DFT results

| crystal | space group | system | method | remark | result | measured |
|---|---|---|---|---|---|---|
| Ga3AlPBi3 | Pmm2 | on the lattice of Ga3AlPSb3 | mTASK | - | density of states within about 0.2 eV of the Fermi energy 0.011 states/eV per atom | - |
| KH2N | P21/m | - | r2SCAN+D4 | - | volume per atom 12.9 Å³ per atom | volume 13.86 Å³/atom (diffraction) |
| KMgAuSe2 (potassium magnesium gold selenide) | P2/c | - | MS1 | - | volume per atom 28.3 Å³ per atom | - |
| CuBiTiS4 (copper bismuth titanium sulfide) | Imma | - | PET-OMat-S (machine-learned potential) | - | heat of formation -0.69 eV/atom | - |
| EuGe2-type BaSi2 | - | +1.5% biaxial strain in the (0001) plane | GGA-PBEsol | - | resistivity ρ at 300 K 30.4 μΩ cm | - |
| MgBiSbF12 | P1 | - | DFT-LDA | doubtful | directionally averaged hole effective mass (harmonic mean) 4.342 m₀ | - |
| Fr2PI4Br | I4mm | - | r2SCAN+D3(BJ)-ATM | - | electron effective mass 0.57 m₀ | - |
| Ti3InN2 | P63/mmc | - | SevenNet-l3i5 (machine-learned potential) | - | isotropic shear modulus μ (Hill approximation) 82.44 GPa; Hill Young's modulus EH 213.7 GPa; elastic stiffness c11 305.2 GPa; elastic stiffness c12 113.4 GPa; elastic stiffness c13 101.6 GPa; elastic stiffness c33 328.8 GPa | - |
| NaIrS2 (sodium iridium sulfide) | R-3m | - | PET-MAD-S 1.6+D3(BJ) (machine-learned potential) | - | heat of formation -0.92 eV/atom | - |
| K2NiF4-type Rb2ZnF4 | - | - | AM05 | - | volume per atom 17.2 Å³ per atom | - |
| Nb-Ta-W compound Nb4TaW | P2/m | - | optB88-vdW | - | density of states within about 0.4 eV of the Fermi energy 1.167 states/eV per atom | - |
| Ba-Pt-Al-Sn compound BaPtAlSn2 | Imm2 | - | optB88-vdW | - | volume per atom 26.8 Å³ per atom | - |
| Ca-Ag-Ga compound CaAgGa3 | I-4m2 | on the lattice of CaMgGa3 | WC | - | density of states within about 0.2 eV of the Fermi energy 0.356 states/eV per atom | - |
| Ta-Pd compound Ta3Pd | Pm-3n | - | r²SCAN | without LO-TO splitting | highest phonon wavenumber at q = 0 (without LO–TO splitting) 255 cm-1 | - |
| Hg4SiGe3Se4 | Cm | - | GGA-PBEsol | - | volume per atom 23.9 Å³ per atom | - |
| α-AgAlO2 | - | +1.6% biaxial strain in the (0001) plane | OFR2 | - | volume per atom 11.3 Å³ per atom | unstrained AgAlO2 (P63/mmc): volume 11.09 Å³/atom (diffraction) |